InGaBSb3 (Cm, no. 8) by MS2 -> average DOS within approximately ±0.4 eV of the Fermi level 0.100 states/eV per atom
SnSi6C4Ge3 (R3m, no. 160) by GFN1-xTB (tight binding) (remark: doubtful: it relaxed to a cell whose proportions differ from the given one's by over 8%) -> average DOS within approximately ±0.4 eV of the Fermi level 0.164 states/eV per atom
TiCo6Ge3Si3 (P-6m2, no. 187) by r2SCAN -> average DOS within approximately ±0.4 eV of the Fermi level 0.589 states/eV per atom
ordered PtS0.5Se1.5 (P21/m, no. 11) by LDA -> average DOS within approximately ±0.4 eV of the Fermi level 0.234 states/eV per atom
Hf2ZrNbO8 (R3m, no. 160) by PBE (remark: doubtful) -> average DOS within approximately ±0.4 eV of the Fermi level 0.325 states/eV per atom
YCu4Al8 (I4/mmm), +3% uniaxial strain along [110] by PBE -> average DOS within approximately ±0.4 eV of the Fermi level 0.292 states/eV per atom, E_strain 6.495 meV atom⁻¹, σ_uniaxial (tensile > 0) 4.453 GPa
C14 Laves phase TiFe2, +2.4% strain applied along the [0001] axis by r2SCAN (remark: doubtful) -> average DOS within approximately ±0.4 eV of the Fermi level 0.649 states/eV per atom, spin polarization near the Fermi level -13.36 %, largest local magnetic moment (spin contribution) 2.442 μB; vs measured: TiFe2 (P63/mmc): ordered moment 1.4 μB (for Fe, the largest, on the 6h site, at 4 K)
TaCu5 (R-3c, no. 167) by WC -> average DOS within approximately ±0.4 eV of the Fermi level 0.496 states/eV per atom
Al3B3N5As (P3m1, no. 156) by revPBE (remark: doubtful) -> average DOS within approximately ±0.4 eV of the Fermi level 0.073 states/eV per atom
EuCo2Al9 (P6/mmm) by PBE -> average DOS within approximately ±0.4 eV of the Fermi level 0.491 states/eV per atom, spin polarization near the Fermi level 55.77 %, largest local magnetic moment (spin contribution) 6.593 μB
TiTaNbC3 (P-3m1, no. 164), ordered, space group P-3m1, 33% unlike pairs by SCAN -> average DOS within approximately ±0.4 eV of the Fermi level 0.317 states/eV per atom
Co3NiSi8 (R-3m, no. 166), +2% biaxial strain parallel to (0001) by PBE -> average DOS within approximately ±0.4 eV of the Fermi level 0.299 states/eV per atom, E_strain 9.926 meV atom⁻¹, average in-plane stress (σxx + σyy)/2 (tensile > 0) 6.338 GPa
NbW2MoS8 (Pmm2, no. 25), +3% biaxial strain parallel to (010) by PBE+D3(BJ) -> average DOS within approximately ±0.4 eV of the Fermi level 0.230 states/eV per atom, E_strain 25.07 meV atom⁻¹, average in-plane stress (σxx + σyy)/2 (tensile > 0) 7.473 GPa
TiV2NbO8 (Pm) by PW91 -> average DOS within approximately ±0.4 eV of the Fermi level 0.328 states/eV per atom, spin polarization near the Fermi level 41.67 %, largest local magnetic moment (spin contribution) 1.251 μB
WMo2VTe8 (Pm) by PBE+D3(BJ) -> average DOS within approximately ±0.4 eV of the Fermi level 0.364 states/eV per atom
HfZrNbN3 (P3m1, no. 156), +3.6% biaxial strain parallel to (10-10) by r2SCAN -> average DOS within approximately ±0.4 eV of the Fermi level 0.394 states/eV per atom